Computed values

compound; symmetry; system; theory; remark; result; expt.
Co2Cu6Pd3Pt5; P1; -; HSE06 hybrid DFT; -; "average DOS within approximately ±0.4 eV of the Fermi level 0.377 states/eV per atom; spin polarization P close to the Fermi level -7.19 %; maximum local spin moment 2.456 μB"; -
AgAuMn; I4mm; (100) facet, film thickness 6.6 Å; GGA-PBEsol; -; net spin moment 1.4 μ_B/atom; -
Mg3Au; P63cm; Cu substituting for Au, 1 in 6; r2SCAN meta-GGA; -; "unit-cell edge length a 8.018 angstrom; lattice parameter c 8.505 angstrom; mean distance between the dopant and its 11 nearest neighbours 2.903 angstrom; lattice volume change on a per-atom basis -0.768 %"; -
BiIrTi6; Pm-3; -; N12; -; average DOS within approximately ±0.4 eV of the Fermi level 1.313 states/eV per atom; -
MgY3Pd4; P4/mmm; neutral B interstitial, 32-atom cell; SG4; -; average DOS within approximately ±0.4 eV of the Fermi level 0.531 states/eV per atom; -
Al2AsInP2; Imm2; -; HSE06 hybrid DFT; -; computed energy gap 2.0 eV; -
ordered Sn0.5Ge0.5Se2; P21/m; isolated sheet, 1L nanosheet; rev-vdW-DF2; -; E_vac − E_CBM 5.8 eV; -
RbBC4N4 (rubidium tetracyanoborate); I41/a; neutral vacant Rb site, supercell size: 40 atoms; r2SCAN+D3(BJ)-ATM; -; "net magnetic moment of the simulation cell (spin only) 1 μB; maximum local spin moment 0.031 μB"; -
ordered Cd0.25Zn0.75Se; P-4m2; -; evGW0@PBEsol; -; "computed largest gap near EF 1.844 eV; computed energy separation between the highest filled and lowest empty states 1.844 eV"; Cd0.25Zn0.75Se (alloy, F-43m): band gap 2.46 eV (film, 15 K, photoluminescence)
HgSe2Te; C2/m; isolated sheet, 3 layers thick; HSEsol; -; valence band maximum below the vacuum level 5.4 eV; -
AgAlCd2S4; I-42m; -; GGA-PBEsol; -; cell volume per atom 23 Å^3/atom; -
ordered Sc2S0.5Te2.5; C2/m; -; HSE03; -; average DOS within approximately ±0.2 eV of the Fermi level 0.119 states/eV per atom; -
GeLu2O7Si; Cm; neutral vacant O site (site 2 of 5), supercell size: 33 atoms; DD-RSH-CAM; -; "computed largest gap near EF 5.416 eV; computed energy separation between the highest filled and lowest empty states 5.416 eV"; -
In8N3As5; Pmm2; P substituting for As (site 1 of 3), 1 in 10; vdW-DF2; doubtful: it includes the strain energy of another functional's geometry; substitutional energy 0.0 eV; -
SrMg5Pd2; Immm; -; GGA-PBEsol; -; average DOS within approximately ±0.2 eV of the Fermi level 0.512 states/eV per atom; -
CuFrO2; Cmcm; (100) facet, film thickness 13.7 Å; GGA-PBEsol; -; computed energy gap 0.6 eV; -
Br4H4Hf4STe3; R3m; -; HSE06+D3; -; computed energy gap 2.2 eV; -
BaClNSr; R3m; neutral vacant Ba site, 28-atom supercell, referenced to the pure elements; r2SCAN+D3(BJ); -; formation energy E_f 4.1 eV; -
MoNb2Ti; Fm-3m; (110) facet, film thickness 6.8 Å; DFT-LDA; -; electron work function 4.8 eV; -
Pt4Rh; I4/m; (110) facet, film thickness 8.7 Å; DFT-LDA; -; average DOS within approximately ±0.2 eV of the Fermi level 1.818 states/eV per atom; -
Ba2O6SnZr; P4/mmm; neutral vacant Ba site, 30-atom supercell, referenced to the pure elements; MACE-MPA-0 (machine-learned potential); -; formation energy E_f 7.9 eV; -
LiTiP2O7 (lithium titanium pyrophosphate); P21; neutral vacant Ti site, supercell size: 44 atoms; r2SCAN meta-GGA; doubtful: a label or description may not fit the structure that was computed; mean outward displacement of first-shell atoms from the defect site 0.170 angstrom; -
Ba5Bi2O2; C2/m; (010) facet, film thickness 8.3 Å; r2SCAN+D3(BJ)-ATM; -; surface energy γ 0.6 J/m^2; -
GaGe2Pd8; Immm; -; GGA-PBEsol; -; incompressibility 180 GPa; -
ordered HgSe0.4Te0.6; I-4m2; (100) facet, film thickness 4.5 Å; GGA-PBEsol; -; surface energy γ 0.1 J/m^2; -
Co3MoRu6; P3m1; -; PET-OMat-S (machine-learned potential); -; ΔEf 0.1 eV/atom; -
WTe2 (tungsten ditelluride); -; isolated sheet; HISS+SOC; -; "computed largest gap near EF 1.117 eV; computed energy separation between the highest filled and lowest empty states 1.117 eV"; -
As3Ga2In; C2221; (110) facet, film thickness 16.5 Å; HSE06 hybrid DFT; -; computed energy gap 1.5 eV; -
Cu2O4SnZn; C2/m; neutral vacant Sn site, 32-atom supercell, referenced to the pure elements; HSE06 hybrid DFT; doubtful: it includes the strain energy of another functional's geometry; formation energy E_f 7.7 eV; -
Mo2Nb3W3; R-3m; neutral vacant Mo site, supercell size: 32 atoms; r2SCAN meta-GGA; doubtful: the average over energy may be far from the value at the Fermi level itself, and can even change the other way; average DOS within approximately ±0.4 eV of the Fermi level 0.638 states/eV per atom; -
AlCu2Ni3; P-3m1; (0001) facet, film thickness 6.2 Å; r2SCAN+rVV10; -; surface energy γ 2.4 J/m^2; -
Sc3InN4; I4/mmm; Sn substituting for In, 1 in 4; GGA-PBEsol; doubtful; substitutional energy 0.3 eV; -